Formula	Symmetry	measured	Method	Volume [A^3/atom]
Li6SiWSe8	P-42m	-	PBE	30.5
delta′-NbN	P6₃/mmc, #194	volume 10.55 Å³/atom (diffraction)	PBE	10.7
CdGeO₂	Pnma, #62	-	rev-vdW-DF2	15.1
Al₄TeSe₂S	P3m1, #156	-	PBE+D3(BJ)	25.1